Formula	Symmetry	System	Functional	Remark	Result	measured
BaRhGe3	I4mm	(100)-oriented surface, 4.5 Å slab	r2SCAN	-	E_vac − EF 3.47 eV	-
Sc3Au2Cu	P4/mmm	-	MVS	-	computed energy band gap 0.00 eV	-
In3Ga3N4As2	Cm	neutral In vacancy (next to 1 N), 36-atom cell, from the pure elements	r2SCAN	-	E_form 0.32 eV	-
Ru5NiAl6	P4/mmm	Fe substituting for Ru (site 3 of 3), 1 in 20	MGGAC	doubtful	net μ_spin per cell 3.161 μB	-
Cs2HgSnTe4	I-42m	substitutional In on the Hg site (InHg), site fraction 1/4	r2SCAN	doubtful	energy of substitution -0.38 eV	-
Y3GaSi3	Imm2	-	r2SCAN	-	electronic DOS in a window of about ±0.4 eV centered on the Fermi energy 0.423 states/eV per atom	-
Ir5Pt	Cmmm	(010)-oriented surface, 11.6 Å slab	vdW-DF-cx	-	E_vac − EF 5.23 eV	-
ZrTa3C4	Pmmm	substitutional Hf on the Zr site (HfZr), site fraction 1/4	mBEEF	doubtful: it includes the strain energy of another functional's geometry	energy of substitution -0.21 eV	-
SrV2O6	C2/c	(001)-oriented surface, 11.2 Å slab	PBEsol	-	ionisation energy 6.65 eV	-
8H-SiC	P6_3mc	substitutional Nb on the Si site (NbSi) (site 2 of 4), 12.5% Nb doping	HSE06	-	computed widest band gap in the vicinity of the Fermi level 0.446 eV; computed ε(lowest unoccupied) − ε(highest occupied) 0.000 eV	undoped SiC (8H, P63mc): band gap 2.86 eV (indirect, exciton gap)
Nb2GaC MAX phase	-	substitutional Mg on the Ga site (MgGa), site fraction 1/8	N12	-	electronic DOS in a window of about ±0.4 eV centered on the Fermi energy 0.407 states/eV per atom	-
NaNdSe2	R-3m	-	PBEsol+SOC	-	maximum atom-resolved spin moment 2.866 μB; magnitude of the largest atomic orbital magnetic moment 1.864 μB	-
Ga6Sn	P4/nbm	-	mBEEF	-	electronic DOS in a window of about ±0.4 eV centered on the Fermi energy 0.366 states/eV per atom	-
SrCaAu2Zn2	P-3m1	(11-20)-oriented surface, 6.8 Å slab	r2SCAN+SOC	-	E_vac − EF 3.32 eV	-
EuIn4	-	(110)-oriented slab, ~9 Å thick, outermost In replaced by Tl	PBEsol	-	mean nearest-neighbour (NN) spacing 3.018 Å; thickness t measured between outermost atomic centres 8.670 Å; nearest-neighbour distance from a substitution site to the rest of the slab 3.053 Å	-
Zn8S4Se3Te	P3m1	Br substituting for S (site 3 of 4), 1 in 12	PBEsol	-	energy of substitution 1.58 eV	-
WHg2TlF6	Immm	(001)-oriented surface, 9.7 Å slab	PBEsol	-	E_vac − EF 3.93 eV	-
ZrCrB	P4/nmm	-	rev-vdW-DF2	-	computed energy band gap 0.00 eV	-
Mg2LaPd	Cmcm	substitutional Pb on the Mg site (PbMg), site fraction 1/12	PBEsol	-	electronic DOS in a window of about ±0.4 eV centered on the Fermi energy 0.559 states/eV per atom	-
rock-salt SnTe	Fm-3m	substitutional I on the Te site (ITe), site fraction 1/16	r2SCAN	doubtful	energy of substitution 0.60 eV	-
Mg3SSe2	Immm	-	HSE06	-	unit-cell edge length a 3.797 Å; b 5.381 Å; c 11.41 Å; mass per unit volume 3.744 g cm⁻³; mean nearest-neighbour (NN) spacing 2.655 Å; minimum interatomic distance 2.618 Å	-
Zr6InAl	Pm-3	neutral Al vacancy, 32-atom cell	HSE06	-	electronic DOS in a window of about ±0.4 eV centered on the Fermi energy 0.886 states/eV per atom	-
D019 La3Al	-	-	TM	-	electronic DOS in a window of about ±0.2 eV centered on the Fermi energy 1.155 states/eV per atom	-
double perovskite Ba2CdTeO6	-	neutral Cd-on-Ba antisite (CdBa), supercell of 30 atoms	r2SCAN	doubtful: the cell's symmetry or starting geometry may have kept it from a lower structure	computed widest band gap in the vicinity of the Fermi level 1.537 eV; computed ε(lowest unoccupied) − ε(highest occupied) 1.537 eV	undoped Ba2CdTeO6 (I4/m): band gap 3.3 eV (powder, diffuse reflectance)